[DFT-LDA] BaSrGa₂Al₂ in P4mm, substitutional germanium impurity at the gallium site (Ge_{Ga}) (site 1 of 2), 1 in 8: electronic density of states near the Fermi level (within about 0.4 eV) = 0.374 states/eV per atom
[PET-OMat-S (machine-learned potential)] Tl4C2Se5S in P1 (remark: doubtful: it relaxed to a cell whose proportions differ from the given one's by over 8%): Voigt–Reuss–Hill shear modulus = 2.72 GPa, Young's modulus (Voigt–Reuss–Hill average) = 7.09 GPa, highest Gamma-point phonon wavenumber of the calculated cell = 890.4 cm⁻¹, polycrystalline Poisson's ratio ν (Hill average) = 0.303, longitudinal sound speed in the polycrystalline material = 1.302 km/s, vt (polycrystal) = 0.692 km/s
[HSE06 hybrid DFT] TiMo₃C₂N₂ in P3m1, neutral missing nitrogen atom (V_{N}) (next to 6 Mo), 32-atom cell, from the pure elements (remark: doubtful: it includes the strain energy of another functional's geometry): formation energy = 2.38 eV
[DFT-LDA] Hg₄ZnSe₂Te₃ in R3m, (112̄0) facet, 4.4 Å film: electron affinity (EA) = 3.91 eV
[r2SCAN meta-GGA] Zr3NbN3 in Cmcm, (010) surface, 9.0 Å film: electronic density of states near the Fermi level (within about 0.2 eV) = 0.512 states/eV per atom
[GGA-PBEsol] Mn₂Ga₂Sn in P3̄m1, (0001) facet, 14.9 Å film: surface formation energy = 1.71 J m⁻²
[r2SCAN meta-GGA] CrIr₂Zn in P4/mmm, (110) facet, 3.8 Å film: electronic density of states near the Fermi level (within about 0.2 eV) = 1.115 states/eV per atom
[r2SCAN meta-GGA] FeCoNi₂ in P3̄m1: magnetic moment = 1.50 μB per atom
[r²SCAN+SOC] Ta6VC7 in R-3m: electronic density of states near the Fermi level (within about 0.4 eV) = 0.343 states/eV per atom
[GGA-PBEsol] Sc₃Se₂S in Immm: ΔHf = -1.80 eV per atom
[SG4] Cu₃SbTe₃Se in Cm: electronic density of states near the Fermi level (within about 0.4 eV) = 0.404 states/eV per atom
[rSCAN] GaFeN₂ in P4̄m2 (remark: doubtful: a missing or small moment may come from starting with too little spin, or none): electronic density of states near the Fermi level (within about 0.4 eV) = 0.479 states/eV per atom
[HSE06 hybrid DFT] MgLaNO in Pca2₁, (100) facet, 14.2 Å film: calculated VBM–CBM gap = 2.44 eV
[DFT-LDA] Sc₂Co₃Pt in R3̄m, neutral missing scandium atom (V_{Sc}), 24-atom cell, from the pure elements (remark: doubtful: it includes the strain energy of another functional's geometry): formation energy = 3.53 eV
[GGA-PBEsol] Sc2TaNbO8 in P2: ΔHf = -3.24 eV per atom
[r²SCAN+SOC] Hf₂PdP₂ in P6₃/mmc, (112̄0) facet, 7.8 Å film: E_vac − EF = 4.34 eV
[MACE-MPA-0 (machine-learned potential)] Ca₂Ru₃O₈ in C2/m: bulk modulus B0 = 116 GPa
[DFT-LDA] HfI₄ in P1̄, neutral interstitial hydrogen (Hᵢ), 30-atom cell: total magnetization of the cell = 1 μ_B, highest spin moment of any atom = 0.207 μ_B
[HISS] Cs₂SnBr₄I₂ in I4/mmm, (100) facet, 11.9 Å film (remark: doubtful: it includes the strain energy of another functional's geometry): surface formation energy = 0.07 J m⁻²
[HSE06 hybrid DFT] ordered PbS₀.₅Se₀.₅ in I4₁/amd: calculated direct band gap = 0.798 eV [measured: PbS0.5Se0.5 (alloy, Fm-3m): band gap 0.33 eV (300 K)]
[r²SCAN+rVV10] Cs2WO2F4 in C2/m, (010) surface, 12.3 Å film: E_vac − E_VBM = 5.88 eV
[GGA-PBEsol] RuCu₃Ni₅ in Imm2: magnetic moment = 0.39 μB per atom
[r²SCAN-L] RhPt₂Zn₄ in I4/mmm, neutral platinum interstitial (Ptᵢ), 28-atom cell: electronic density of states near the Fermi level (within about 0.4 eV) = 0.271 states/eV per atom
[GGA-PBEsol] La6CoTe2 in P31m, Y substituting for La (13-fold site), 1 in 18: electronic density of states near the Fermi level (within about 0.4 eV) = 1.013 states/eV per atom
[HSE06 hybrid DFT] Fe₃B in Pnma, (010) facet, 13.0 Å film (remark: doubtful): E_vac − EF = 3.57 eV
[DFT-LDA] ZrCoSi in P4/nmm: electronic density of states near the Fermi level (within about 0.2 eV) = 0.887 states/eV per atom
[r²SCAN+SOC] Ba₃Cu₆SiGe₂ in C2/m (remark: doubtful: it includes the strain energy of another functional's geometry): ΔHf = -0.29 eV per atom
[GGA-PBEsol] Sc₃SeS₂ in Immm, (001) facet, 16.7 Å film: calculated VBM–CBM gap = 0.00 eV
[DFT-LDA] TaSn₃S₂Se₆ in P2/m, sheet, 2 layers: electronic density of states near the Fermi level (within about 0.2 eV) = 0.165 states/eV per atom
[HSE06 hybrid DFT] Hf₃Zr₃VBi₂ in P31m, neutral zirconium on the bismuth site (Zr_{Bi}), 27-atom cell (remark: doubtful: the average over energy may be far from the value at the Fermi level itself, and can even change the other way): electronic density of states near the Fermi level (within about 0.4 eV) = 0.655 states/eV per atom
[vdW-DF3-opt2] Ba₃SnN in P6₃/mmc, (112̄0) facet, 11.3 Å film: electronic density of states near the Fermi level (within about 0.2 eV) = 0.891 states/eV per atom
[GGA-PBEsol] CoPtCu₂ in P4mm, (110) facet, 3.8 Å film: E_vac − EF = 5.17 eV